{"formula": "Cl6NbRb", "sg": "#15", "xc": "r2SCAN", "calculated band gap [eV]": 2.54}
{"formula": "BLiO24Si11", "sg": "#1", "xc": "r2SCAN", "calculated band gap [eV]": 5.64}
{"formula": "BaCsPt4", "sg": "#216", "xc": "r²SCAN+rVV10", "calculated band gap [eV]": 0.00}
{"formula": "MgN2Ti", "sg": "#166", "xc": "DD-r²SCANH", "calculated band gap [eV]": 1.24}
{"formula": "calcium magnesium nitride", "sg": "#164", "xc": "evGW0", "calculated band gap [eV]": 3.92, "experimental value": "band gap 3.2 eV (trigonal P-3m1, powder, 300 K, diffuse reflectance)"}
{"formula": "YSiCl5", "sg": "C2/m", "xc": "HSE06", "calculated band gap [eV]": 4.30}
{"formula": "As2CdSr2", "sg": "#36", "xc": "HSE06", "calculated band gap [eV]": 1.20}
{"formula": "Bi2Mg2Sr", "sg": "#164", "xc": "HSE06", "calculated band gap [eV]": 1.06}
{"formula": "lithium hafnate", "sg": "#15", "xc": "HSE06", "calculated band gap [eV]": 6.06}
{"formula": "Ba3O5SeY2", "sg": "#123", "xc": "r2SCAN", "calculated band gap [eV]": 3.14}
{"formula": "lithium hexafluorobismuthate", "sg": "#148", "xc": "HSE06", "calculated band gap [eV]": 5.14}
{"formula": "BiBrCl6", "sg": "C2", "xc": "vdW-DF3-opt2", "calculated band gap [eV]": 1.49}
{"formula": "HfNi6Sb", "sg": "Fm-3m", "xc": "r2SCAN", "calculated band gap [eV]": 0.00}
{"formula": "AlK3O3", "sg": "#12", "xc": "HSE06", "calculated band gap [eV]": 4.60}
{"formula": "As6Co4Cs3W2", "sg": "#139", "xc": "r2SCAN", "calculated band gap [eV]": 0.00}
{"formula": "CsLuO2", "sg": "P21/m", "xc": "r²SCAN+rVV10", "calculated band gap [eV]": 2.35}
{"formula": "BiBr6Rb3", "sg": "#148", "xc": "HSE06", "calculated band gap [eV]": 4.37}
{"formula": "Cd2P2O7", "sg": "C2/m", "xc": "evGW0", "calculated band gap [eV]": 6.32}
{"formula": "c-zirconium(IV) nitride", "sg": "#220", "xc": "HSE06", "calculated band gap [eV]": 1.56, "experimental value": "band gap 1.6 eV (cubic Th3P4 type, direct; spectroscopy combined with theory, soft X-ray spectroscopy)"}
{"formula": "GaK3O3", "sg": "#12", "xc": "HSE06", "calculated band gap [eV]": 4.33}
{"formula": "RaSrNi2Si2", "sg": "Pcca", "xc": "r2SCAN", "calculated band gap [eV]": 0.00}
{"formula": "lutetium oxysulfate", "sg": "#15", "xc": "r2SCAN", "calculated band gap [eV]": 6.05}
{"formula": "rock-salt zinc oxide", "sg": "#225", "xc": "HSE06", "calculated band gap [eV]": 2.74, "experimental value": "ZnO (phase not stated): band gap 3.4 eV (bulk, experimental value)"}
{"formula": "lanarkite-type dilead molybdate", "xc": "HSE06", "calculated band gap [eV]": 3.78, "experimental value": "band gap 4.25 eV (single crystal, optical absorption edge)"}